Calculated properties

At the LDA+SOC level, β-HgS (F-43m) (remark: doubtful: the gap is so narrow that the bands may be crossed or inverted) shows a calculated min. direct gap of 0.087 eV. Experiment gives HgS (F-43m) an optical gap of 0.54 eV (film, absorption edge from transmission and reflection).
At the vdW-DF3-opt2 level, CdHg4S4Se (R3m, rhombohedral) (remark: doubtful: it includes the strain energy of another functional's geometry) shows an enthalpy of formation of -0.26 eV atom⁻¹.
At the DFT-LDA level, AuInTe2 (I-42m, tetragonal) shows a hole eff. mass (directional harmonic avg.) of 0.437 m_e.
According to HSE06+D3, ZrTeS4 (P2/m, monoclinic) has an a of 5.989 Å, a b-axis lattice constant of 3.708 Å, a unit-cell parameter c of 6.529 Å, a ρ_calc of 3.975 g/cm³, a nearest-neighbor distance averaged over all atoms of 2.575 Å and a conventional unit cell angle β of 90.54 °.
At the revPBE0 level, ordered In0.5Al0.5N (I-42d, tetragonal) (-1% [001] uniaxial strain) shows a calculated min. direct gap of 3.227 eV. Experiment gives In0.5Al0.5N (alloy, wurtzite, P63mc) an optical gap of 2.56 eV (film, sputtered on sapphire, degenerate n-type 10^20-10^21 cm-3, Burstein-Moss shifted).
According to SevenNet-l3i5 (machine-learned potential), Ba4SSe3 (R-3m) has an enthalpy of formation of -2.07 eV atom⁻¹.
At the PBEsol0 level, Cd3ZnSe2Te2 (R3m, rhombohedral) shows a mean atomic volume of 29.3 Å³ per atom.
According to r2SCAN meta-GGA, TaTi2C2N (P3m1) has a ρ_calc of 8.430 g/cm³, a nearest-neighbor distance averaged over all atoms of 2.152 Å, an a of 3.087 Å, a unit-cell parameter c of 7.512 Å and an average Ta-site bond length (6 nearest neighbors) of 2.185 Å.
According to HSE06 hybrid DFT, Sr2Ca4TeSe5 (C2, monoclinic) (under +3.38% shear between [100] and [010]) (remark: without LO-TO splitting) has a highest phonon wavenumber at q = 0 (without LO–TO splitting) of 228 cm-1.
According to MS1, Sr2MnO2Cl2 (I4/mmm) (-1.6% uniaxial strain along [001]) (remark: doubtful: the gap is so narrow that the bands may be crossed or inverted) has a calculated energy gap of 0.10 eV.
At the r2SCAN+D4+SOC level, AgCuIn2Se2Te2 (C2, monoclinic) shows an enthalpy of formation of -0.42 eV atom⁻¹.
According to r2SCAN meta-GGA, Ba3In2O6 (I4/mmm, tetragonal) (biaxially strained by +2% in the (110) plane) has a lowest optical phonon frequency at Γ (imaginary shown as negative) of 50.95 cm-1, a ⟨ε_∞⟩ of 4.231 and a long-wavelength index of refraction (isotropic average) of 2.057.
At the r2SCAN+SOC level, YHfP2 (C2/m) shows a DOS near E_F (about ±0.4 eV) of 0.333 states/eV per atom.
At the HSE06 hybrid DFT level, CsRbZn2Bi2 (P4mm) shows an enthalpy of formation of -0.32 eV atom⁻¹.
At the PBEsol+DMFT level, FeCuS (P4/nmm, tetragonal) shows a long-time d-shell moment in the paramagnet (maximum over sites) of 0.287 Bohr magnetons, a maximum instantaneous local moment of a d shell of 1.776 Bohr magnetons and a quasiparticle mass enhancement 1/Z of 1.420.
According to r2SCAN+rVV10, Nb2Mn3Si (R-3m) has a DOS near E_F (about ±0.2 eV) of 0.805 states/eV per atom, a spin polarisation of the electronic states near the Fermi level of 4.56 % and a largest single-site spin moment (m_max) of 1.853 Bohr magnetons.
According to r2SCAN meta-GGA, Ir3Rh (P4/mmm, tetragonal) has a phonon resistivity ρ_ph perpendicular to c at T = 300 K of 5.596 μΩ·cm, a phonon-limited electrical resistivity ρ_c at 300 K of 5.949 μΩ·cm, an electron-phonon interaction constant lambda of 0.429 and a mean free path l_e of conduction electrons at 300 K of 7.638 nm.
At the DFT-LDA level, HfCuGa (P-6m2) (on the lattice of HfAuGa) shows a DOS near E_F (about ±0.4 eV) of 0.559 states/eV per atom.
At the PET-OMat-S (machine-learned potential) level, CoIrGe2 (Pmn21) shows an enthalpy of formation of -0.26 eV atom⁻¹.
At the DFT (PBEsol) level, Rb2Sb2STe2Se (P1, triclinic) (remark: without LO-TO splitting) shows a highest phonon wavenumber at q = 0 (without LO–TO splitting) of 324 cm-1.
According to DFT (PBEsol), PdRuF6 (R-3, rhombohedral) has a mean atomic volume of 12.8 Å³ per atom.
According to sX-LDA, PbSe2 (lead diselenide) (I4/mcm, tetragonal) (-1.5% [100] uniaxial strain) has a mean atomic volume of 25.9 Å³ per atom.
According to AM05, Mg3CdHg2S6 (C2/m, monoclinic) has a mean atomic volume of 24.3 Å³ per atom.
According to PET-MAD-S 1.6 (machine-learned potential), ordered Sn0.25Ge0.75 (R3m, rhombohedral) (remark: without LO-TO splitting) has a highest phonon wavenumber at q = 0 (without LO–TO splitting) of 273 cm-1.
At the vdW-DF-C09 level, Ga3Al3P4Bi2 (Pmm2) (remark: doubtful: it includes the strain energy of another functional's geometry) shows an enthalpy of formation of -0.23 eV atom⁻¹.
At the HSE06 hybrid DFT level, Pb3Sc4O9 (R-3, rhombohedral) (keeping the Ba3Sc4O9 lattice) (remark: without LO-TO splitting) shows a highest phonon wavenumber at q = 0 (without LO–TO splitting) of 708 cm-1.
At the optB88-vdW level, InGaSe3 (P21/m, monoclinic) shows a hole eff. mass (directional harmonic avg.) of 0.590 m_e.
At the HSE06 hybrid DFT level, AgCuCl6 (P312, trigonal) shows a lowest optical phonon frequency at Γ (imaginary shown as negative) of -144.6 cm-1.
According to vdW-DF-cx+SOC, MnNi7 (Fm-3m) has a DOS near E_F (about ±0.2 eV) of 1.239 states/eV per atom, a largest single-site spin moment (m_max) of 3.216 Bohr magnetons and a largest orbital moment magnitude on any atom of 0.065 Bohr magnetons.
At the DFT (PBEsol) level, Sr3As2 (strontium arsenide) (P-3m1, trigonal) shows an average electron effective mass of 0.42 m_e.
According to r2SCAN meta-GGA, RbKS5 (Cm, monoclinic) (at a pressure of 3 GPa) has a longest Rb bond length in the first coordination shell of 3.495 Å and a volumetric strain of -18.31 %.
At the r2SCAN meta-GGA level, Cu2ZnSiSeSTe2 (Cm, monoclinic) shows an enthalpy of formation of -0.36 eV atom⁻¹.